Nb2Se3 (space group P21/m), +3.6% biaxial strain in the (100) plane, other dimensions held
functional: r²SCAN
average nearest-neighbor distance ⟨d_NN⟩: 2.592 Å
smallest first-neighbour distance of selenium: 2.527 Å
longest Se–neighbour distance in the first coordination sphere: 3.193 Å

As (space group P42/mnm)
functional: rev-vdW-DF2
volume: 22 Å3/atom
experimental value: As (R-3m): volume 21.53 Å³/atom (diffraction)